PBE0-1/3 predicts that Co substituting for Bi in MgBi2O6 (space group P42/mnm) (1 in 8) has a computed largest energy gap near the Fermi level of 1.872 eV, a computed energy separation between the highest filled and lowest empty states of 1.872 eV, a total spin moment per cell of 2 μB and a max. atomic spin moment m_s of 2.098 μB. Experiment gives undoped MgBi2O6 (trirutile, P42/mnm) a band gap of 1.66 eV (powder, UV-Vis diffuse reflectance).